DFT results

As measured, unstrained SiO2 (P63/mmc) has a volume of 15.23 Å³/atom (diffraction). beta-tridymite silica (+2.4% uniaxial strain along [11-20]) was studied in PET-OMAD-S (machine-learned potential), where its atomic volume equals 17.3 Å^3/atom.
Within PBE+D3(BJ), Sn$_{2}$TiS$_{2}$Se$_{4}$ in P3m1, No. 156 is found to have an atomic volume of 23.0 Å^3/atom.
Al$_{3}$CoTi$_{2}$ in P4mm, No. 99 (at 5 GPa) was studied in r2SCAN, where its atomic volume equals 14.0 Å^3/atom.
Within GFN1-xTB (tight binding), MoNbS$_{4}$ in P-6m2, No. 187 is found to have an atomic volume of 17.0 Å^3/atom.
BaLiAs in P-6m2, No. 187 (-1.2% biaxial strain in the (0001) plane) was studied in RPBE, where its atomic volume equals 28.2 Å^3/atom.
B3N2P in Imm2 was studied in r2SCAN, where its atomic volume equals 7.7 Å^3/atom.
Within PET-OMat-S+D3(BJ) (machine-learned potential), ordered Sc$_{0.8}$In$_{0.2}$N in I4/mmm, No. 139 (+3% uniaxial strain along [110]) is found to have an atomic volume of 11.7 Å^3/atom.
Within PBEsol, Al$_{3}$BiO$_{6}$ in Pm, No. 6 is found to have an atomic volume of 14.2 Å^3/atom.
NbFePb$_{2}$O$_{6}$ in Pmm2, No. 25 (no spin) was studied in LDA+U, where its atomic volume equals 11.7 Å^3/atom.
Sn$_{2}$ZrS$_{3}$Se$_{3}$ in Cm, No. 8 was studied in optB88-vdW, where its atomic volume equals 25.6 Å^3/atom.
Within PET-OMat-S (machine-learned potential), SrTiNi2P2 in R3m, rhombohedral is found to have an atomic volume of 17.4 Å^3/atom.
In the lab, GaInO3 (P63/mmc) shows a volume of 11.42 Å³/atom (diffraction). GaInO$_{3}$ in Cm, No. 8 was studied in PBEsol, where its atomic volume equals 12.0 Å^3/atom.
Experiment gives unstrained Sn (Fd-3m) a volume of 34.19 Å³/atom (diffraction). alpha-tin (+0.75% biaxial strain in the (001) plane) was studied in PBEsol, where its atomic volume equals 35.2 Å^3/atom.
YNi4B in P6/mmm (-1.5% uniaxial strain along [11-20]) was studied in PET-OMAD-S (machine-learned potential), where its atomic volume equals 11.9 Å^3/atom.
When GaMo4Se8 (F-43m) is measured, the volume is 20.42 Å³/atom (300 K, diffraction). Within PBEsol, GaMo$_{4}$Se$_{8}$ in F-43m, No. 216 is found to have an atomic volume of 19.9 Å^3/atom.
B4 Sn1 Zn1 in Pmmm (P = 4 GPa) was studied in PET-MAD-S 1.6 (machine-learned potential) (remark: doubtful: it relaxed to a cell whose proportions differ from the given one's by over 8%), where its atomic volume equals 10.6 Å^3/atom.
Within LDA, SnSi2Ge3 in Imm2 (-2% uniaxial strain along [010]) is found to have an atomic volume of 22.6 Å^3/atom.
Mo$_{5}$Nb$_{2}$Ti in Cm, No. 8 was studied in PBE, where its atomic volume equals 16.3 Å^3/atom.
Hf$_{3}$BaO$_{6}$ in R32, No. 155 was studied in SevenNet-l3i5 (machine-learned potential) (remark: doubtful: it relaxed to a cell whose proportions differ from the given one's by over 8%), where its atomic volume equals 13.9 Å^3/atom.
Within PBEsol, SnTeO$_{4}$ in Pnma, No. 62 is found to have an atomic volume of 17.5 Å^3/atom.
Within PBE, WNbCSi in Pmm2, No. 25 is found to have an atomic volume of 13.7 Å^3/atom.
SnCuO2 in Cm was studied in LDA, where its atomic volume equals 13.7 Å^3/atom.
Within SevenNet-0 (machine-learned potential), K$_{2}$SbNbO$_{6}$ in P4/mmm, No. 123 is found to have an atomic volume of 13.3 Å^3/atom.
HfZr5N6 in C2/m (+1.5% uniaxial strain along [010]) was studied in PBEsol, where its atomic volume equals 11.8 Å^3/atom.